Task: estimate the r2SCAN+U result for Tl<sub>2</sub>TiO<sub>3</sub> (Pnma) (temperature: 300).
Answer: c-axis lattice thermal conductivity at 300 K from the Boltzmann transport equation with r2SCAN+U 0.62 W/(m K)

Task: estimate the r2SCAN+U result for 3R-CuRhO<sub>2</sub> (temperature: 300).
Answer: c-axis lattice thermal conductivity at 300 K from the Boltzmann transport equation with r2SCAN+U 64.94 W/(m K)

Task: estimate the r2SCAN+U result for P2-type NaCoO<sub>2</sub> (temperature: 300, grain: 20).
Answer: c-axis lattice thermal conductivity at 300 K from the Boltzmann transport equation with r2SCAN+U 12.48 W/(m K)
In the lab, NaCoO2 (R-3m) shows a thermal conductivity of 37 W/(m K) (in the basal plane, 300 K).

Q: What does r2SCAN+U give for LaTiAsO<sub>6</sub> (P6<sub>3</sub>22) (temperature: 300)?
A: The c-axis lattice thermal conductivity at 300 K from the Boltzmann transport equation with r2SCAN+U is 7.45 W/(m K).

Task: estimate the r2SCAN+U result for 2H delafossite CuAlO<sub>2</sub> (temperature: 300).
Answer: c-axis lattice thermal conductivity at 300 K from the Boltzmann transport equation with r2SCAN+U 77.77 W/(m K)
In experiments on CuAlO2 (delafossite, R-3m), the thermal conductivity is 3.5 W/(m K) (298 K).

Q: What does r2SCAN+U give for brannerite-type CdV<sub>2</sub>O<sub>6</sub> (temperature: 300)?
A: The c-axis lattice thermal conductivity at 300 K from the Boltzmann transport equation with r2SCAN+U is 3.12 W/(m K).

Q: What does r2SCAN+U give for Sr3WO6 (P21/c) (temperature: 300)?
A: The c-axis lattice thermal conductivity at 300 K from the Boltzmann transport equation with r2SCAN+U is 1.44 W/(m K).

Task: estimate the r2SCAN+U result for 2H-CuScO<sub>2</sub> (temperature: 300).
Answer: c-axis lattice thermal conductivity at 300 K from the Boltzmann transport equation with r2SCAN+U 37.42 W/(m K)

Task: estimate the r2SCAN+U result for MgTi(BO<sub>3</sub>)<sub>2</sub> (R-3) (temperature: 300).
Answer: c-axis lattice thermal conductivity at 300 K from the Boltzmann transport equation with r2SCAN+U 10.20 W/(m K) and r2SCAN+U lattice thermal conductivity divided by linear CTE at 300 K 1.86 MW/m

Task: estimate the r2SCAN+U result for CuBe<sub>3</sub>CoO<sub>5</sub> (R3m) (temperature: 300).
Answer: c-axis lattice thermal conductivity at 300 K from the Boltzmann transport equation with r2SCAN+U 40.95 W/(m K)

Q: What does r2SCAN+U give for delafossite CuCoO2 (R-3m) (temperature: 300)?
A: The c-axis lattice thermal conductivity at 300 K from the Boltzmann transport equation with r2SCAN+U is 114.50 W/(m K).

Q: What does r2SCAN+U give for NbV<sub>3</sub>O<sub>4</sub>(PO<sub>4</sub>)<sub>4</sub> (I4) (temperature: 300)?
A: The c-axis lattice thermal conductivity at 300 K from the Boltzmann transport equation with r2SCAN+U is 2.57 W/(m K).

Q: What does r2SCAN+U give for MoO<sub>3</sub> (R3c) (temperature: 300)?
A: The c-axis lattice thermal conductivity at 300 K from the Boltzmann transport equation with r2SCAN+U is 5.64 W/(m K).

Task: estimate the r2SCAN+U result for CuBe4CoO6 (R-3m) (temperature: 300).
Answer: c-axis lattice thermal conductivity at 300 K from the Boltzmann transport equation with r2SCAN+U 41.02 W/(m K)

Task: estimate the r2SCAN+U result for KCuO<sub>2</sub> (Cmcm) (temperature: 300).
Answer: c-axis lattice thermal conductivity at 300 K from the Boltzmann transport equation with r2SCAN+U 13.22 W/(m K)

Q: What does r2SCAN+U give for CuSiBO<sub>4</sub> (I-4) (temperature: 300)?
A: The c-axis lattice thermal conductivity at 300 K from the Boltzmann transport equation with r2SCAN+U is 8.44 W/(m K).

Q: What does r2SCAN+U give for LaTiSbO6 (P6322) (temperature: 300)?
A: The c-axis lattice thermal conductivity at 300 K from the Boltzmann transport equation with r2SCAN+U is 6.73 W/(m K).

Q: What does r2SCAN+U give for MgGeWO<sub>6</sub> (P4<sub>2</sub>nm) (temperature: 300)?
A: The c-axis lattice thermal conductivity at 300 K from the Boltzmann transport equation with r2SCAN+U is 9.49 W/(m K) and the Δκ<sub>lat</sub>/κ<sub>lat</sub> on full isotopic enrichment of every element (r2SCAN+U, 300 K) is 1.2 %.

Task: estimate the r2SCAN+U result for Ag<sub>3</sub>Cu<sub>5</sub>O<sub>4</sub> (C2/m) (temperature: 300).
Answer: c-axis lattice thermal conductivity at 300 K from the Boltzmann transport equation with r2SCAN+U 1.15 W/(m K)

Q: What does r2SCAN+U give for CsCuO (I4/mmm) (temperature: 300)?
A: The c-axis lattice thermal conductivity at 300 K from the Boltzmann transport equation with r2SCAN+U is 1.33 W/(m K).

Q: What does r2SCAN+U give for K<sub>5</sub>Cu<sub>3</sub>O<sub>4</sub> (P-1) (temperature: 300)?
A: The c-axis lattice thermal conductivity at 300 K from the Boltzmann transport equation with r2SCAN+U is 0.70 W/(m K).

Q: What does r2SCAN+U give for RbNi<sub>2</sub>CoO<sub>6</sub> (C2/m) (temperature: 300)?
A: The c-axis lattice thermal conductivity at 300 K from the Boltzmann transport equation with r2SCAN+U is 5.76 W/(m K).

Task: estimate the r2SCAN+U result for AlWO<sub>4</sub> (C2/m) (temperature: 300).
Answer: c-axis lattice thermal conductivity at 300 K from the Boltzmann transport equation with r2SCAN+U 27.50 W/(m K)

Q: What does r2SCAN+U give for SrNiCo2O6 (Cmcm) (temperature: 300)?
A: The c-axis lattice thermal conductivity at 300 K from the Boltzmann transport equation with r2SCAN+U is 7.49 W/(m K).